DFT results

1. BaPr2Sc2O7 (I4/mmm): GGA-PBEsol atomic volume 14 Å3/atom
2. W2Ru3Ni (Cm), biaxially strained by +1.2% in the (100) plane: r2SCAN+SOC density of electronic states g(E) within roughly 0.2 eV on either side of the Fermi level 1.034 states/eV per atom
3. Mg2Ga (P-62c): GGA-PBEsol E_form -0.1 eV atom⁻¹ [measured: formation enthalpy = -35.1 kJ/mol (referred to solid Mg and solid Ga)]
4. PbSrCrSnO6 (F-43m): GAM atomic volume 13 Å3/atom
5. GdRu2Si2 (I4/mmm): GGA-PBEsol mass density 8.401 g/cm³, mean nearest-neighbour distance 2.521 Å, a-axis length 4.145 Å, c-axis lattice parameter 9.561 Å, mean bond length between the Gd site and its 16 nearest neighbours 3.177 Å [measured: a = 4.165, c = 9.613 Å (tetragonal ThCr2Si2-type, 300 K, neutron powder diffraction)]
6. MnCu5Sb (P4/mmm): SevenNet-l3i5 (machine-learned potential) C44 28.33 GPa, Poisson's ratio ν_H in the Hill approximation 0.357
7. Ge2SnSSe2 (P-3m1): AM05 atomic volume 23 Å3/atom
8. beta-TaNO, +0.75% shear deformation between [001] and [010]: HSE mean nearest-neighbour distance 2.022 Å, shortest bond length from Ta to its first coordination sphere 2.007 Å, first-shell Ta bond distance (max.) 2.170 Å
9. MnTe3 (P2_1/m): rev-vdW-DF2 atomic volume 26 Å3/atom
10. Hf2TiSi2 (C2/m): r²SCAN calculated band gap 0.0 eV
11. OCl2 (I4_1/amd), under 2 GPa pressure: rev-vdW-DF2 directional harmonic mean hole mass ⟨1/m_h*⟩⁻¹ 1.499 mₑ
12. Sn2GePb (P-6m2), biaxially strained by +0.8% in the (10-10) plane: r²SCAN c-axis lattice parameter 15.19 Å, mass density 6.342 g/cm³, mean nearest-neighbour distance 2.729 Å, shortest bond length from Pb to its first coordination sphere 2.863 Å, first-shell Pb bond distance (max.) 2.998 Å, perpendicular strain ε_⊥ along the (10-10) normal -0.581 %